Simulation summary

Within rigid-ion Morse (force field), rutile germanium(IV) oxide (started as Pnnm) is found to have a mean atomic volume of 9 Å³/atom. In experiments on it, the volume is 9.22 Å³/atom (diffraction). Within r2SCAN meta-GGA, V6BiN2 (P312, #149) is found to have a DOS within ~0.2 eV of E_F of 0.824 states/eV per atom. Within MACE-MPA-0 (machine-learned potential), RhCuAl4 (I422, #97) is found to have a mean atomic volume of 15 Å³/atom. Within GGA-PBEsol, strontium monoxide (P63/mmc, #194) is found to have a lowest zone-centre optic mode frequency (negative when imaginary) of 117.3 cm^-1, an average high-frequency dielectric constant of 4.001, a directionally averaged long-wavelength refractive index of 2.000 and a linear birefringence (e-ray index minus o-ray index) of 0.055. Measurements on SrO (Fm-3m) find an electronic permittivity of 3.31 (square of refractive index, labelled sodium D line) and a refractive index of 1.871 (at 589 nm). Within PET-OMat-S (machine-learned potential), FeCoNi (P3m1, #156) (+1.5% biaxial strain in the (0001) plane) is found to have a mean atomic volume of 11 Å³/atom. A two-dimensional structure of WRe2S3Se3 was studied in GGA-PBEsol, where its unit cell dimension a equals 3.100 angstrom, its cell length b equals 17.34 angstrom, its average nearest-neighbor distance equals 2.418 angstrom, its thickness excluding van der Waals radii equals 3.440 angstrom, its distance from tungsten to the closest atom in its first coordination shell equals 2.415 angstrom and its longest W–neighbour distance in the first coordination sphere equals 2.549 angstrom. Within GGA-PBE, Sc2YN3 (I4/mmm, #139) is found to have an elastic tensor component C44 of 142.2 GPa. Within PET-OMat-S (machine-learned potential), Mg10ZnPb (P-62m, #189) (remark: without LO-TO splitting) is found to have a highest optical phonon frequency at Γ of 249 cm^-1. Within PET-OMat-S (machine-learned potential), ordered Hf0.4Zr0.4Ti0.2N (Immm, #71) is found to have a B_0 of 242 GPa. Within PBE+D3(BJ), 1T-stannic selenide (P-3m1, #164) (+1% biaxial strain in the (0001) plane) is found to have a mean atomic volume of 26 Å³/atom. As measured, unstrained SnSe2 (P-3m1) has a volume of 25.74 Å³/atom (diffraction). Within GGA-PBE, PdNi3Si8 (Cmmm, #65) is found to have a DOS within ~0.4 eV of E_F of 0.306 states/eV per atom. WSiC2 (P63mc, #186) (-3% biaxial strain in the (0001) plane) was studied in GGA-PBE, where its mean atomic volume equals 11 Å³/atom. Within GGA-PBE, TaWN2 (Pmm2, #25) (-3% biaxial strain in the (100) plane) is found to have a mean atomic volume of 10 Å³/atom. A two-dimensional structure of gallium monotelluride (+6% uniaxial strain in its plane, at right angles to a shortest lattice vector) was studied in WC, where its hole effective mass (harmonic mean over directions) equals 1.320 mₑ. Within r2SCAN meta-GGA, AgCdCrF6 (P-31c, #163) is found to have a maximum local spin moment of 2.870 μ_B. WVSe4 (P-6m2, #187) was studied in r2SCAN meta-GGA, where its total magnetic moment per atom equals 0.2 Bohr magnetons per atom. Within PBE+D3, antifluorite dilithium sulfide is found to have a lowest zone-centre optic mode frequency (negative when imaginary) of 352.2 cm^-1. Within PET-OMAD-S (machine-learned potential), zinc silicon nitride (P3m1, #156) (at 6 GPa) is found to have a mean atomic volume of 10 Å³/atom. Within rev-vdW-DF2, MoReS2Se2 (P3m1, #156) is found to have a DOS within ~0.2 eV of E_F of 0.471 states/eV per atom. Within r2SCAN meta-GGA, ordered Ba0.5Sr0.5TiO3 (P4/mmm, #123) is found to have a formation energy per atom of -3.5 eV per atom. Within GGA-PBE, TaTi2MoCN3 (P3m1, #156) (on the lattice of TaMoW2CN3) is found to have a computed electronic band gap of 0.0 eV. KCuBrI (R3m, #160) (at 1.5 GPa) was studied in GGA-PBEsol, where its mean atomic volume equals 27 Å³/atom. pyrite-type PtSb2 (Pa-3) was studied in optB88-vdW, where its computed electronic band gap equals 0.0 eV. Experiment gives PtSb2 (Pa-3) a band gap of 0.1 eV. cubic dirubidium sulfide (at 2 GPa) was studied in HSE06@PBE, where its computed direct gap E_g,dir equals 3.785 eV.